Calculated properties

1. Sc₂SbSe (No. 166): AM05+U mean atomic volume 22 Å^3/atom
2. SnSi7 (R3m), -2% biaxial strain in the (0001) plane: PET-MAD-S 1.6 (machine-learned potential) mean atomic volume 21 Å^3/atom
3. Zr₆CN₅ (No. 162): DFT-PBEsol mean atomic volume 12 Å^3/atom
4. Au₃TaSeTe₃ (No. 160): hybrid DFT (HSE06) mean atomic volume 31 Å^3/atom
5. D03 Mn₃Si: DFT (r2SCAN) mean atomic volume 11 Å^3/atom; vs experiment: volume = 11.71 Å³/atom (diffraction)
6. YTlSTe (R3m): DFT (r2SCAN) mean atomic volume 31 Å^3/atom
7. CdSbO₂F (No. 11): HSE06+D3(BJ) mean atomic volume 15 Å^3/atom
8. Ir₄NiAu (No. 123): HISS mean atomic volume 14 Å^3/atom
9. YSeO₃F (No. 11): hybrid DFT (HSE06) mean atomic volume 17 Å^3/atom
10. LaZnSn₂Si (No. 107): MACE-MPA-0 (machine-learned potential) mean atomic volume 24 Å^3/atom
11. AsNS2F6 (C2/m), at 1.5 GPa: PET-OMat-S+D3(BJ) (machine-learned potential) mean atomic volume 15 Å^3/atom
12. InGaBi₂ (No. 122): PET-MAD-S 1.6 (machine-learned potential) mean atomic volume 35 Å^3/atom